DFT results

## Sn4S5Se3 [P3m1, trigonal]
PBE+D3(BJ) results
formation energy: -0.5 eV/atom

## Bi2STe2 [R3m]
HSE06@PBE results
calculated smallest direct gap: 0.965 eV
measured: Bi2STe2 (R-3m): band gap = 0.22 eV (polycrystal, from the Seebeck coefficient against temperature)

## InGaAs2 [P3m1]
DFT-PBE results
bulk modulus: 53 GPa

## 2H-SiGe
WC results
hole mass (harmonic mean over directions): 0.169 m_e

## GeSiO4 [P21, monoclinic]
DFT-PBEsol results
volume: 16 Å³/atom

## rhombohedral BiFeO3 [R3c]
DFT-PBE results
largest spin moment on one atom: 3.701 μB
measured: ordered moment = 4.11 μB (rhombohedrally distorted perovskite, single crystal, for Fe)

## PtPd3Ge2Si2 [Pm, monoclinic]
DFT-r2SCAN results
lattice constant a: 5.673 Å
lattice constant b: 3.569 Å
lattice constant c: 6.152 Å
density: 9.541 g/cm³
mean distance to the nearest neighbour: 2.450 Å
β of the conventional cell: 90.19 °

## wurtzite indium phosphide [P63mc, hexagonal], +1.6% axial strain in the [1-100] direction
DFT-PBEsol results
remark: without LO-TO splitting
highest zone-center phonon: 324 cm-1
measured: unstrained InP (zinc blende, F-43m): highest zone-centre phonon = 305 cm⁻¹ (single crystal, 300 K, Raman scattering)

## TiReS4 [P-6m2, hexagonal]
r2SCAN+rVV10 results
remark: doubtful: it includes the strain energy of another functional's geometry
formation energy: -0.9 eV/atom

## FeAs4 [C2/c, monoclinic], +1.5% biaxial strain parallel to (100)
SevenNet-l3i5 (machine-learned potential) results
energy relative to the unstrained cell: 3.452 meV/atom
mean in-plane stress, positive in tension: 1.964 GPa

## t-selenium, +1% axial strain in the [11-20] direction
PBE+D3(BJ) results
remark: doubtful: it relaxed to a cell whose proportions differ from the given one's by over 8%
calculated smallest direct gap: 0.530 eV
measured: unstrained Se (P3221): smallest direct gap = 1.95 eV (at an unstated temperature)

## La2TaNbO8 [P2]
DFT-PBEsol results
electron effective mass: 2.26 m_e

## ReFeAs [P-62m, hexagonal]
DFT-PBE results
calculated band gap: 0.0 eV

## L12 Ag3In
rSCAN results
mean Fermi velocity: 12.88 10⁵ m/s

## Ti3Fe3Sn2 [P-6m2, hexagonal]
DFT-PBEsol results
formation energy: -0.1 eV/atom

## YGaAl2N4 [P-42m, tetragonal]
DFT-PBE results
volume: 13 Å³/atom

## ZrTiSe4 [P-4m2, tetragonal]
DFT-PBE results
remark: doubtful: the gap is so narrow that the bands may be crossed or inverted
calculated band gap: 0.0 eV

## C49 titanium disilicide, uniaxial [010] strain of +2%, laterally clamped
DFT (LDA) results
density of states within about 0.2 eV of the Fermi level: 0.271 states/eV per atom

## As2TaNbO8 [Pm, monoclinic]
SevenNet-0 (machine-learned potential) results
lowest optical phonon at the zone centre (negative if imaginary): -162.1 cm⁻¹

## BaSc2ZrS4 [C2/m, monoclinic], +0.75% biaxial strain parallel to (001)
MACE-MPA-0 (machine-learned potential) results
volume: 22 Å³/atom

## InAlP2 [P-4m2]
DFT-PBE results
shear modulus (Hill average): 38.11 GPa
Young's modulus (Hill average): 96.92 GPa
elastic constant C11: 130.2 GPa
elastic constant C12: 29.72 GPa
elastic constant C13: 53.39 GPa

## CuCoNiAl [F-43m]
PET-OMat-S (machine-learned potential) results
remark: not the ground state
volume: 12 Å³/atom

## Fe3Co3Pd2Ni4 [Cm, monoclinic], +1.2% axial strain in the [100] direction
DFT-PBEsol results
calculated band gap: 0.0 eV

## Sn2S3Se [P3m1, trigonal], lattice fixed to that of W2S3Se
PBE+D3(BJ) results
density of states within about 0.2 eV of the Fermi level: 0.468 states/eV per atom

## Ti2NBr [Pmm2, orthorhombic], -0.75% biaxial strain parallel to (001)
MACE-MPA-0 (machine-learned potential) results
energy relative to the unstrained cell: 0.980 meV/atom
mean in-plane stress, positive in tension: -1.481 GPa

## NbW2MoSi8 [Cmmm]
PET-OMat-S (machine-learned potential) results
volume: 14 Å³/atom

## Ga4Al2SbAs5 [P3m1]
DFT-PBEsol results
formation energy: -0.3 eV/atom

## Co2CuAl2 [I4/mmm]
LAK results
remark: doubtful: it includes the strain energy of another functional's geometry
formation energy: -0.2 eV/atom

## NaLiO [P63/mmc, hexagonal]
GW (G₀W₀@PBE) results
calculated band gap: 5.8 eV

## hexagonal cadmium telluride, +2% biaxial strain parallel to (0001)
Stillinger-Weber (force field) results
remark: without LO-TO splitting
highest zone-center phonon: 166 cm-1
measured: unstrained CdTe (F-43m): highest zone-centre phonon = 141 cm⁻¹ (Raman scattering)

## W3Nb4 [R-3m]
PET-OMat-S (machine-learned potential) results
remark: without LO-TO splitting
highest zone-center phonon: 216 cm-1

## Hg2GeSe4 [C2]
PBE0@PBE results
calculated band gap: 1.7 eV
measured: Hg2GeSe4 (I-4): optical gap = 1.17 eV (at an unstated temperature, by diffuse reflectance)